Calculations on SnGeSi5C5 (Cm) with r²SCAN yield a Ge–neighbour distance averaged over the 3 closest atoms of 1.983 Å and a Sn–neighbour distance averaged over the 3 closest atoms of 2.763 Å. Calculations on an ordered Ga0.25Al0.75As0.75Sb0.25(010) slab (#8) (6.1 Å thick film) with LDA yield an E_surf of 0.85 J/m^2. With PBE+D3(BJ), we obtain for Al3BN4 (#8) (remark: doubtful: the cell and its end members may not have kept one structure) a formation energy referenced to the P63mc phases of BN and AlN of 228.1 meV per atom. With HSE06@PBE, we obtain for an ordered In0.25Ga0.25Al0.5N(11-20) slab (#156) (4.9 Å thick film) a calculated lowest direct bandgap of 2.079 eV. Calculations on a NaAgO(110) slab (#216) (6.0 Å thick film) with RPBE yield an electron affinity (EA) of 3.24 eV. Calculations on a (10-10) film of AlAs (about 14 Å thick, with Sb for the outermost As) with PBEsol yield a mean nearest-neighbour (NN) spacing of 2.469 Å, a separation of the outermost nuclei along the surface normal of 12.70 Å and a distance from a substituent to the closest unsubstituted atom of the slab of 2.555 Å. Calculations on Nb2CoCuSn2 (#156) with PBEsol yield an atomic volume of 16.4 Å³ per atom. With MS2, we obtain for C substituting for N (site 2 of 3) in HfZr4N5 (C2/m) (1 in 15) (remark: doubtful: it includes the strain energy of another functional's geometry) a substitution energy E_sub of 1.59 eV. Calculations on a two-dimensional crystal of NiClI (#160) (layer count 1) with LDA (remark: doubtful) yield a work function of 5.95 eV. Calculations on a rock-salt yttrium mononitride(110) slab (#225) (15.6 Å thick film) with PET-OMat-S+D3(BJ) (machine-learned potential) yield an E_surf of 2.60 J/m^2. Calculations on Heusler Co2FeSi with LDA (remark: doubtful) yield a density of states N(E) averaged over approximately EF ± 0.4 eV of 0.916 states/eV per atom and a spin polarization near the Fermi level of -50.53 %. Calculations on a neutral native O interstitial (O_i) in C-type lutetium pyrosilicate (33 atoms per supercell, pure elements as reference) with PBE+D3(BJ) (remark: doubtful: it includes the strain energy of another functional's geometry) yield an energy of formation of 1.56 eV. Calculations on Fe14CoPd (#221) with PBE yield a density of 8.252 g cm⁻³, a mean nearest-neighbour (NN) spacing of 2.463 Å, a lattice parameter a of 5.755 Å, a Co–neighbour distance averaged over the 8 closest atoms of 2.434 Å and a Pd–neighbour distance averaged over the 8 closest atoms of 2.549 Å. Calculations on a MnCoPdNi(110) slab (#25) (4.2 Å thick film) with PBE yield a work function of 4.55 eV. With PBE, we obtain for an As-for-S substitution (AsS) in a sheet of gallium(II) sulfide (with 25% arsenic and +1.2% equibiaxial strain in the sheet plane) a separation of the outermost nuclei along the surface normal of 4.823 Å, a ⟨d⟩ from the doped site to its 3 NNs of 2.455 Å and a relative change in area per atom of 0.000 %. With PBEsol, we obtain for the (100) surface of orthorhombic ZnGeN2 (Pna21) (5.4 Å film) an electron affinity (EA) of 4.25 eV. With PBE, we obtain for a neutral N-site vacancy (VN) (site 8 of 8) in ordered Ge0.5Si2.5N4 (#6) (28-atom supercell) (remark: doubtful) a total spin magnetic moment of the cell of 0.458 Bohr magnetons and a highest spin moment of any atom of 0.139 Bohr magnetons. Calculations on an YInN2(11-20) slab (#166) (6.9 Å thick film) with PBE yield a calculated lowest direct bandgap of 0.173 eV. With PBE, we obtain for CoC2N2S2 (#12) a highest spin moment of any atom of 0.815 Bohr magnetons. Experimentally, it has an ordered moment of 3.018 μB (for Co, 1.5 K, powder neutron diffraction). With r²SCAN, we obtain for a neutral Ta vacancy in TiTaAl4 (Amm2) (36-atom cell) a density of states N(E) averaged over approximately EF ± 0.4 eV of 0.389 states/eV per atom. With HSE06@PBE, we obtain for the (010) surface of AlBN2 (Cm) (8.2 Å film) an electron affinity (EA) of 2.39 eV. With PBEsol, we obtain for the (10-10) surface of NiAs-type BiNi (P63/mmc) (3.6 Å film) an E_surf of 0.80 J/m^2. Calculations on ordered Hf0.25Zr0.25Ti0.5O2 (#119) with PBE yield a static dielectric constant κ of 27.0. Calculations on Ti2TaPd3Ge3 (#38) with r²SCAN (remark: doubtful: it includes the strain energy of another functional's geometry) yield an E_f of -0.59 eV/atom.